Simulation summary

1. CuGeAsS [Pmn21, orthorhombic]: r²SCAN+rVV10 shear modulus 39 GPa, Young's modulus 102 GPa
2. Lu2RhTl [P4/mmm]: r²SCAN+rVV10 elongation of the equilibrium shape 1, flatness of the equilibrium shape 1.03, share of the equilibrium shape on its main form of face 45 %, mean surface energy of the equilibrium shape 1.30 J/m², formation energy of a 5 nm particle -0.483 eV per atom, sphericity of the equilibrium shape 0.95
3. W5Mo4 [I4/mmm]: r²SCAN energy of formation 0.0 eV/atom
4. FePd15Se32 [P-1, triclinic]: r²SCAN energy of formation -0.3 eV/atom
5. TlF3 [Pnma]: HSE06 calculated least direct gap 3.34 eV, calculated band gap with spin-orbit coupling 3.30 eV
6. CoAsS [Pca21]: r²SCAN volume 14 Å³/atom; vs observed: volume 14.51 Å³/atom (diffraction)
7. Mg3Ga2O6 [I4/mmm, tetragonal]: r²SCAN calculated least direct gap 3.23 eV
8. BiTh2N2 [I4/mmm, tetragonal]: r²SCAN density 9.94 g/cm³, energy above competing phases -171 meV/atom, cohesive energy 6.47 eV/atom, states at Fermi level 0.16 per eV per atom; vs observed: density 10.3 g/cm³ (U2N2Sb type, body-centered tetragonal, X-ray density)
9. y-YDS, nitrogen interstitial defect (N_i): r²SCAN, against HSE06's band edges defect's donor level, below the conduction-band bottom 5.20 eV, defect's acceptor level, above the valence-band top 3.38 eV, defect's deepest level, from the nearer band edge 3.38 eV
10. Pb2ScSbO6 [Imm2]: HSE06 calculated least direct gap 4.15 eV, calculated band gap with spin-orbit coupling 3.70 eV, density 8.32 g/cm³, energy above competing phases 37 meV/atom
11. Cu2MgGeSe4 [I-4, tetragonal]: r²SCAN+rVV10 energy of formation -0.6 eV/atom
12. Ag2InBSe4 [I-4, tetragonal]: HSE06 calculated band gap 1.5 eV
13. ordered HgTe0.875S0.125 [F-43m, cubic]: r²SCAN+rVV10 volume 34 Å³/atom
14. BaAg3Cd2(10-11) surface [P6/mmm, hexagonal]: the study of adsorption in the RPA (on RPBE's orbitals and structures) energy of CO on one atom less that at its best other site, in the RPA -0.12 eV
15. ordered In0.2Al0.8Sb [Imm2, orthorhombic]: r²SCAN+rVV10 shear modulus 30 GPa, Young's modulus 76 GPa
16. Mn4FeGa [C2/m]: r²SCAN+rVV10 density 7.29 g/cm³, energy above competing phases 5 meV/atom, cohesive energy 3.76 eV/atom, states at Fermi level 0.38 per eV per atom
17. Ag3SbS4 [Pmn21, orthorhombic]: r²SCAN shear modulus 12 GPa, Young's modulus 33 GPa
18. CdBe2Se3 [Fdd2, orthorhombic]: HSE06 volume 20 Å³/atom
19. NaAgGeO3 [P212121, orthorhombic]: r²SCAN energy of formation -1.4 eV/atom
20. Mn11Pb8(100) surface [Pnma, orthorhombic]: RPBE (remark: on the Mn side of (100), next to Mn) barrier to splitting adsorbed N2 in RPBE 1.13 eV, barrier to splitting gaseous N2 in RPBE 0.45 eV, energy of N2's fragments side by side in RPBE -0.83 eV, transition-state energy for splitting N2 in RPBE 0.453 eV
21. Mg6Se5S [C2/m, monoclinic], aluminum atom occupying a magnesium lattice site (AlMg): the study of a defect in HSE06 (with r²SCAN's lattice and size correction) defect's donor level by HSE06, below the conduction-band bottom 0.23 eV, defect's acceptor level by HSE06, above the valence-band top 2.63 eV, defect's deepest level by HSE06, from the nearer band edge 0.23 eV
22. MnZrO3 [R3c, rhombohedral]: HSE06 calculated least direct gap 4.63 eV, density 5.32 g/cm³, energy above competing phases 32 meV/atom
23. Ru2Ge3 [P-4c2], (112) surface: PET-MAD, on structures that it relaxed and DFT didn't (remark: on (112), next to Ru) barrier to splitting adsorbed H2S by a learned potential, which relaxed the structures 0.51 eV, transition-state energy for splitting H2S by a learned potential, which relaxed the structures -0.92 eV, energy of H2S's fragments side by side by a learned potential, which relaxed the structures -1.31 eV
24. 8-manganese tetraphosphide: r²SCAN shear modulus 126 GPa, Young's modulus 293 GPa
25. CdZnGe2As4 [I-4]: r²SCAN+rVV10 energy of formation -0.2 eV/atom
26. LuSnSbO6 [P312, trigonal]: r²SCAN volume 13 Å³/atom
27. AgBSe2 [I-42d, tetragonal]: r²SCAN density 6.01 g/cm³, energy above competing phases 54 meV/atom, cohesive energy 3.66 eV/atom
28. Sr2IrO5(001) surface [Pnma, orthorhombic]: learned potential, on a structure that it relaxed and DFT didn't adsorption energy of O by a learned potential, on a structure that it relaxed and DFT didn't 2.87 eV, adsorption energy of Cl by a learned potential, on a structure that it relaxed and DFT didn't 0.27 eV, adsorption energy of O less that of Cl by a learned potential, on a structure that it relaxed and DFT didn't 2.60 eV
29. YMgSn2 [I-42m, tetragonal]: r²SCAN shear modulus 42 GPa, Young's modulus 103 GPa
30. Mg32Pt16CuSn15 [Fmm2, orthorhombic]: r²SCAN volume 19 Å³/atom
31. Sr2WO5(001) surface [Pnma, orthorhombic], atoms: as cut: r²SCAN+rVV10 semilocal ionisation energy 3.45 eV, semilocal electron affinity 0.11 eV
32. ordered Mg0.5Cd0.5O [R-3m, rhombohedral], copper interstitial defect (Cu_i): r²SCAN volume that one added Cu atom takes up 23.9 Å³, change of the cell's net moment with one Cu atom added 0.00 μB